DFT results

## tetragonal SrC2
DFT (LDA) results
remark: doubtful: it includes the strain energy of another functional's geometry
E_f: 0.14 eV/atom
observed: formation enthalpy -18 kcal/mol (298 K)

## CeLiBi (F-43m, cubic)
DFT (PBE) results
remark: doubtful
density of electronic states g(E) within roughly 0.2 eV on either side of the Fermi level: 3.523 states/eV per atom

## CoPt3Cu3 (Imm2, orthorhombic)
SevenNet-l3i5 (machine-learned potential) results
softest optical mode frequency at q = 0 (negative if unstable): 34.31 cm⁻¹

## CoCrO4 (Pnma, orthorhombic)
revTPSS results
remark: doubtful
atomic volume: 10.7 Å³/atom
observed: CoCrO4 (Cmcm): volume 11.92 Å³/atom (diffraction)

## CaH12O6Br2 (P321)
hybrid DFT (HSE06) results
computed lowest direct bandgap: 5.579 eV

## Nb2SiN (P4/mmm, tetragonal)
TPSS results
density of electronic states g(E) within roughly 0.2 eV on either side of the Fermi level: 0.611 states/eV per atom
mean carrier speed at the Fermi energy: 5.476 10⁵ m/s

## Ag6ZnSn (Pmm2, orthorhombic), under biaxial strain of -1.2% in the (100) plane
DFT (PBEsol) results
longest Ag bond length in the first coordination shell: 2.965 Å
lattice strain Δd/d0 of the (100) planes: 1.055 %

## Mg3B5C (Amm2, orthorhombic)
PET-OMAD-S (machine-learned potential) results
bulk modulus: 163 GPa

## LaCuOS (P4/nmm, tetragonal)
MACE-MPA-0 (machine-learned potential) results
atomic volume: 17.1 Å³/atom
observed: volume 17.00 Å³/atom (diffraction)

## Zr3Si3N8 (R-3m, rhombohedral), with the lattice vectors of Zr3Ge3N8
DFT (PBEsol) results
remark: without LO-TO splitting
highest phonon wavenumber at q = 0 (without LO–TO splitting): 796 cm⁻¹

## Pb2SbTaO6 (Fm-3m)
DFT (PBE) results
D_calc: 8.833 g/cm³
average nearest-neighbour interatomic distance: 2.223 Å
a-axis length: 8.488 Å
average Sb-site bond length (6 nearest neighbors): 2.248 Å

## NiAs-type BiRh
DFT (PBEsol) results
atomic volume: 21.2 Å³/atom
observed: volume 20.55 Å³/atom (diffraction)

## monoclinic AlNbO4, -4.5% (001) biaxial strain, out-of-plane dimension fixed
DFT (PBE) results
average nearest-neighbour interatomic distance: 1.811 Å
minimum first-shell distance around Al: 1.775 Å
longest Al bond length in the first coordination shell: 2.017 Å

## GeSi7C8 (Pm), on the lattice of SnSi7C8
DFT (r2SCAN) results
computed band gap: 2.45 eV

## Mg2Co3Ni3C2 (P4mm, tetragonal)
DFT (LDA) results
atomic volume: 10.3 Å³/atom

## Tl3TaSe4 (I-43m), on the lattice of Tl3VSe4
DFT (PBEsol) results
mh* (harmonic average over directions): 0.654 m_0

## TiLi2Al (Fm-3m, cubic)
PET-OMat-S (machine-learned potential) results
E_f: 0.07 eV/atom

## SnGeSiO6 (P2, monoclinic)
DFT (r2SCAN) results
atomic volume: 17.2 Å³/atom

## NbSe2Br2 (C2/m, monoclinic), under biaxial strain of +2.4% in the (001) plane
r2SCAN+D3(BJ)-ATM results
computed band gap: 0.82 eV

## VSSe, nanosheet
DFT (PBEsol) results
magnetic moment per atom: 0.11 Bohr magnetons per atom

## CoPd (R-3m), +1.5% biaxial strain in the (10-10) plane
DFT (PBE) results
computed band gap: 0.00 eV
observed: unstrained Pd0.5Co0.5 (alloy): band gap 0 eV (metallic, no gap)

## CsSnClI2 (Pmmm, orthorhombic), [010] axis strained uniaxially by -0.5%
LAK results
computed lowest direct bandgap: 2.168 eV

## HfTiO4 (P2_12_12, orthorhombic), strained +4.5% in shear between [100] and [010]
DFT (PBEsol) results
average nearest-neighbour interatomic distance: 1.953 Å
minimum first-shell distance around O: 1.878 Å
longest O bond length in the first coordination shell: 2.183 Å

## Al2AsPO8 (P222, orthorhombic), under biaxial strain of -0.8% in the (100) plane
PBE+D3(BJ) results
longest P bond length in the first coordination shell: 1.571 Å
lattice strain Δd/d0 of the (100) planes: 0.051 %